{"compound": "Ru4GeSi3", "space_group": "R3", "system": "-4.5% biaxial strain in the (0001) plane", "method": "r2SCAN", "a [Å]": 6.384, "unit cell dimension c [Å]": 8.574, "crystallographic density Dx [g/cm^3]": 9.237, "avg. NN distance rNN [Å]": 2.362, "shortest Ge nearest-neighbour distance [Å]": 2.486, "largest Ge–ligand distance in the first coordination shell [Å]": 2.933}
{"compound": "ScIn2AlN4", "space_group": "Cmmm", "method": "vdW-DF-cx", "calculated smallest direct gap [eV]": 0.917}
{"compound": "cubic InAuPdSb", "space_group": "F-43m", "method": "RPBE", "remark": "doubtful: it includes the strain energy of another functional's geometry", "formation energy from the elements [eV per atom]": 0.1}
{"compound": "tetragonal ZrO₂", "space_group": "P4₂/nmc", "method": "PBEsol", "static relative permittivity": 50, "lab value": "static permittivity = 26 (tetragonal, ceramic, 298 K, at 100 kHz)"}
{"compound": "monoclinic Ga₃Al₃As₅Sb", "space_group": "Cm", "system": "+2% biaxial strain in the (001) plane", "method": "PBE", "remark": "doubtful: the gap is so narrow that the bands may be inverted", "harmonic mean of the directional hole effective masses [mₑ]": 0.086}
{"compound": "cubic BaLaTi₂O₆", "space_group": "Fm-3m", "method": "LDA", "ν_VRH": 0.270, "polycrystalline longitudinal sound velocity [km s⁻¹]": 7.397, "polycrystalline transverse sound velocity [km s⁻¹]": 4.151, "Debye temperature (elastic) [K]": 602.6}
{"compound": "rhombohedral NaLuS₂", "space_group": "R-3m", "method": "PBE", "crystallographic density Dx [g/cm^3]": 4.934, "avg. NN distance rNN [Å]": 2.756, "a [Å]": 3.906, "unit cell dimension c [Å]": 20.02, "average distance from the Na site to its 6 nearest neighbors [Å]": 2.915, "lab value": "a = 3.891, c = 19.85 Å (300 K, diffraction)"}
{"compound": "trigonal SiH", "space_group": "P-3m1", "system": "-2% biaxial strain in the (0001) plane", "method": "PET-MAD-S 1.6+D3(BJ) (machine-learned potential)", "strain energy [meV atom⁻¹]": 5.474, "direction-averaged in-plane stress σip (positive for tension) [GPa]": -2.658}
{"compound": "trigonal Fe₃Co₄Ni₂Si₃", "space_group": "P-3m1", "method": "WC", "DOS spin polarization near EF [%]": -50.70, "maximum site-projected spin moment [Bohr magnetons]": 2.750}
{"compound": "monoclinic Sc₅AlN₆", "space_group": "C2/m", "system": "+1% uniaxial strain along [100]", "method": "PBE", "largest N–ligand distance in the first coordination shell [Å]": 2.282, "average transverse strain [%]": -0.181}
{"compound": "rhombohedral GaScAl₂O₆", "space_group": "R3", "system": "-2.25% biaxial strain in the (0001) plane, other dimensions held", "method": "GLLB-SC", "remark": "doubtful", "harmonic mean of the directional hole effective masses [mₑ]": 1.859}
{"compound": "tetragonal Ta₄CN₂", "space_group": "I4/mmm", "method": "PBE", "formation energy from the elements [eV per atom]": -0.8}
{"compound": "TiHfCN", "space_group": "P4/mmm", "system": "-1.6% biaxial strain in the (100) plane", "method": "PBE", "density of states within about 0.2 eV of the Fermi energy [states/eV per atom]": 0.303, "average electron speed at the Fermi level [10⁵ m/s]": 6.560, "strain energy [meV atom⁻¹]": 10.96, "direction-averaged in-plane stress σip (positive for tension) [GPa]": -9.972}
{"compound": "trigonal La₂ScIn₉", "space_group": "P-3m1", "system": "+3% biaxial strain in the (0001) plane", "method": "PBEsol", "volume [A^3/atom]": 26}
{"compound": "HfTi3O8", "space_group": "Pmmm", "system": "+1.6% uniaxial strain along [010]", "method": "PET-OMAD-S+D3(BJ) (machine-learned potential)", "volume [A^3/atom]": 11}
{"compound": "InNbS₄", "system": "2D form", "method": "HSEsol", "IP [eV]": 6.6}
{"compound": "tetragonal Sn₅MgSe₆", "space_group": "P4mm", "method": "SCAN", "remark": "doubtful: it includes the strain energy of another functional's geometry", "formation energy from the elements [eV per atom]": -0.4}
{"compound": "cubic Sc₃BSn", "space_group": "Pm-3m", "system": "+2% uniaxial strain along [111]", "method": "r2SCAN", "strain energy [meV atom⁻¹]": 3.787, "σ_uniaxial (tensile > 0) [GPa]": 3.083}
{"compound": "BaH2", "space_group": "P-62m", "method": "PBE", "crystallographic density Dx [g/cm^3]": 4.207, "avg. NN distance rNN [Å]": 2.698, "a [Å]": 6.813, "unit cell dimension c [Å]": 4.105, "H-site bond distance averaged over the first neighbor shell [Å]": 2.933, "lab value": "BaH2 (Pnma): density = 4.16 g/cm³"}
{"compound": "trigonal HfTa₂C₂Si", "space_group": "P-3m1", "method": "PBEsol", "crystallographic density Dx [g/cm^3]": 12.36, "avg. NN distance rNN [Å]": 2.280, "a [Å]": 3.144, "unit cell dimension c [Å]": 9.298, "average distance from the Hf site to its 6 nearest neighbors [Å]": 2.291}
{"compound": "tetragonal MoPt", "space_group": "P4/mmm", "system": "on the lattice of CoPt", "method": "PBEsol", "avg. NN distance rNN [Å]": 2.622, "average distance from the Mo site to its 12 nearest neighbors [Å]": 2.634}
{"compound": "InGaBi2", "space_group": "P3m1", "method": "PET-OMAD-S (machine-learned potential)", "Voigt–Reuss–Hill shear modulus [GPa]": 14.47, "E_Hill [GPa]": 38.32, "elastic stiffness c11 [GPa]": 55.25, "elastic stiffness c12 [GPa]": 30.01, "elastic stiffness c13 [GPa]": 21.17, "elastic stiffness c33 [GPa]": 71.63}
{"compound": "monoclinic Cu₂InGaO₄", "space_group": "C2/m", "method": "PBEsol", "remark": "doubtful", "mean electronic dielectric constant ε∞": 5.766, "directionally averaged long-wavelength refractive index": 2.401}
{"compound": "cubic HgS", "space_group": "F-43m", "system": "on the lattice of HgSe", "method": "MACE-MPA-0 (machine-learned potential)", "Voigt–Reuss–Hill shear modulus [GPa]": 16.65, "E_Hill [GPa]": 41.10, "elastic stiffness c11 [GPa]": 41.06, "elastic stiffness c12 [GPa]": 18.10, "elastic stiffness c44 [GPa]": 21.37, "ν_VRH": 0.234, "lab value": "unstrained HgS (cubic, F-43m): C11 = 81.3 GPa, C12 = 62.2 GPa, C44 = 26.4 GPa"}
{"compound": "hexagonal TiClF", "space_group": "P6₃/mmc", "method": "MACE-MPA-0 (machine-learned potential)", "volume [A^3/atom]": 24}
{"compound": "orthorhombic CaNb₂O₆", "space_group": "Pbcn", "system": "+0.75% biaxial strain in the (001) plane", "method": "LDA", "strain energy [meV atom⁻¹]": 0.533, "direction-averaged in-plane stress σip (positive for tension) [GPa]": 1.246}
{"compound": "MgPbO2", "space_group": "P4/nmm", "method": "PBEsol", "calculated smallest direct gap [eV]": 1.748}
{"compound": "NiTi", "space_group": "P21/m", "system": "-4.5% biaxial strain in the (010) plane", "method": "PBE", "largest Ni–ligand distance in the first coordination shell [Å]": 2.795, "ε⊥ (normal to the (010) plane) [%]": 5.124}
{"compound": "tetragonal ZnSn₃O₄", "space_group": "P4mm", "method": "r2SCAN+rVV10", "harmonic mean of the directional hole effective masses [mₑ]": 0.812}
{"compound": "hexagonal Na₃LiS₄", "space_group": "P-6m2", "system": "-3% uniaxial strain along [0001], other dimensions held", "method": "PBEsol", "remark": "doubtful", "static relative permittivity": 9}
{"compound": "hexagonal KSn₂AsBr₂", "space_group": "P-6m2", "method": "PET-MAD-S 1.6 (machine-learned potential)", "remark": "without LO-TO splitting", "highest Γ-point phonon frequency [cm^-1]": 189}
{"compound": "rhombohedral InAlO₃", "space_group": "R3c", "system": "+1% biaxial strain in the (11-20) plane", "method": "PBEsol", "unit cell dimension c [Å]": 13.47, "crystallographic density Dx [g/cm^3]": 6.090, "avg. NN distance rNN [Å]": 1.938, "shortest O nearest-neighbour distance [Å]": 1.890, "largest O–ligand distance in the first coordination shell [Å]": 2.293, "ε⊥ (normal to the (11-20) plane) [%]": -0.659}